Task: estimate the r2SCAN+rVV10 result for Li3Ti8Co8NiSn3Sb5 (space group No. 160).
Answer: calculated min. direct gap 0.28 eV

Task: estimate the r2SCAN meta-GGA result for KPbTiTaO6 (space group No. 123).
Answer: calculated min. direct gap 2.49 eV

Q: What does r2SCANh give for divanadium pentoxide (space group No. 14)?
A: The calculated min. direct gap is 2.96 eV, the ρ is 3.22 g/cc and the energy above the convex hull of competing phases is 8 meV/atom.
When V2O5 (Pmmn) is measured, the smallest direct gap is 2.3 eV (powder, diffuse reflectance). When V2O5 (rhombic, Pmmn) is measured, the density is 3.357 g/cm³ (291 K).

Q: What does HSE06 hybrid DFT give for CoAsTe (space group No. 198)?
A: The calculated min. direct gap is 1.17 eV.

Task: estimate the HSE06 hybrid DFT result for Zn2GaPN4 (space group No. 121).
Answer: calculated min. direct gap 3.77 eV, calculated E_gap with SO coupling 3.27 eV, ρ 5.64 g/cc and energy above the convex hull of competing phases 60 meV/atom

Q: What does HSE06 hybrid DFT give for CdBe3Se4 (space group No. 31)?
A: The calculated min. direct gap is 3.56 eV, the calculated E_gap with SO coupling is 3.47 eV, the ρ is 4.84 g/cc and the energy above the convex hull of competing phases is 47 meV/atom.

Q: What does HSE06 hybrid DFT give for Be5Si2N6 (space group No. 18)?
A: The calculated min. direct gap is 4.49 eV, the ρ is 3.13 g/cc and the energy above the convex hull of competing phases is 47 meV/atom.

Q: What does HSE06 hybrid DFT give for nitrosyl fluoroborate (space group No. 62)?
A: The calculated min. direct gap is 5.12 eV.

Task: estimate the HSE06 hybrid DFT result for tetragonal double perovskite Sr2GaSbO6.
Answer: calculated min. direct gap 3.32 eV, ρ 6.32 g/cc and energy above the convex hull of competing phases 13 meV/atom
Measurements on it find a density of 6.22 g/cm³ (tetragonal).

Q: What does r2SCAN+U give for tristrontium tungstate (space group No. 14)?
A: The calculated min. direct gap is 3.78 eV.

Task: estimate the HSE06 hybrid DFT result for beryllium tungstate (space group No. 141).
Answer: calculated min. direct gap 3.79 eV and calculated E_gap with SO coupling 3.59 eV

Task: estimate the r2SCAN meta-GGA result for nickel sulphide (space group No. 225).
Answer: calculated min. direct gap 1.26 eV

Q: What does HSE06 hybrid DFT give for Sr2AlNbO6 (space group Fm-3m)?
A: The calculated min. direct gap is 4.61 eV, the calculated E_gap with SO coupling is 4.58 eV, the ρ is 5.54 g/cc and the energy above the convex hull of competing phases is -30 meV/atom.

Q: What does HSEsol give for LiBiS2 (space group No. 63)?
A: The calculated min. direct gap is 1.85 eV, the ρ is 5.20 g/cc and the energy above the convex hull of competing phases is 19 meV/atom.

Task: estimate the HSE06 hybrid DFT result for SiTe2O8 (space group P2).
Answer: calculated min. direct gap 3.24 eV, calculated E_gap with SO coupling 3.25 eV, ρ 4.98 g/cc and energy above the convex hull of competing phases 8 meV/atom

Q: What does HSE06 hybrid DFT give for BaSn5S6 (space group No. 4)?
A: The calculated min. direct gap is 1.79 eV.

Q: What does HSE06 hybrid DFT give for Cs4PrDy2BiSeS7 (space group P3m1) (remark: 4f levels left out)?
A: The calculated min. direct gap is 2.57 eV.

Q: What does HSE06 hybrid DFT give for diboron trioxide-II?
A: The calculated min. direct gap is 11.01 eV.

Q: What does HSE06 hybrid DFT give for WSeS (space group P-6m2)?
A: The calculated min. direct gap is 1.23 eV.
In the lab, WSeS (alloy, P63/mmc) shows an optical gap of 1.77 eV (1 layer, micro-photoluminescence peak).

Q: What does DFT (PBEsol) give for Sr2Se7O16 (space group No. 1)?
A: The calculated min. direct gap is 3.37 eV and the calculated E_gap with SO coupling is 3.26 eV.

Q: What does HSE06 hybrid DFT give for Pb2GeO6 (space group No. 136)?
A: The calculated min. direct gap is 0.66 eV and the calculated E_gap with SO coupling is 0.70 eV.

Task: estimate the r2SCAN meta-GGA result for La2BeSiO6 (space group No. 5).
Answer: calculated min. direct gap 4.96 eV

Task: estimate the HSE06 hybrid DFT result for GeSe2 (space group I-42d).
Answer: calculated min. direct gap 2.81 eV, calculated E_gap with SO coupling 2.57 eV, ρ 4.45 g/cc and energy above the convex hull of competing phases 25 meV/atom
When GeSe2 (P21/c) is measured, the band gap is 2.5 eV (crystalline). When GeSe2 (amorphous) is measured, the optical gap is 2.2 eV (optical absorption). When GeSe2 (orthorhombic) is measured, the density is 4.345 g/cm³.

Task: estimate the PBE0 result for Li5SbO5 (space group No. 12).
Answer: calculated min. direct gap 6.16 eV, ρ 3.71 g/cc and energy above the convex hull of competing phases -20 meV/atom